Crystal; Space group; System; Method; Volume [Å³/atom]; experiment
CdGa30P30S; R3; no spin; r²SCANh; 20.3; -
Sr2GeAs4; I-42d; -; r²SCAN+rVV10; 27.2; -
LiCuAl7O14H5; R3m; -; r2SCAN meta-GGA; 8.0; -
BiAs (bismuth arsenide); R3m; -; r²SCAN+D4; 28.0; -
Gd3Ni2TaO9; P21/c; -; r²SCAN+U; 11.8; -
Pb2Cd3O7; Cmc21; -; r2SCAN meta-GGA; 13.7; -
CuSi2P3; Cc; -; HSE06 hybrid DFT; 17.9; -
ZnTeO3; Pnma; -; r²SCANh; 12.2; ZnTeO3 (Pbca): volume = 14.46 Å³/atom (diffraction)
LuScAl2O6; Ibca; -; r2SCAN meta-GGA; 10.8; -
ZrW2N4; Pbcn; no spin; r2SCAN meta-GGA; 11.4; -
Zr3TiNbBeB9; P3m1; -; r2SCAN meta-GGA; 9.9; -
ordered LuI0.5Br2.5; R3m; -; r2SCAN meta-GGA; 49.8; -
thiospinel CuTi2S4; Fd-3m; -; r2SCAN meta-GGA; 17.8; volume = 17.89 Å³/atom (293 K, diffraction)
ordered WGe0.25Si1.75; P4/mmm; -; r2SCAN meta-GGA; 13.8; -
HgZn2Se3; Cmc21; -; r2SCAN meta-GGA; 24.8; -
SrZn2Sb2; I4/mmm; -; r²SCAN+rVV10; 25.9; SrZn2Sb2 (P-3m1): volume = 27.06 Å³/atom (diffraction)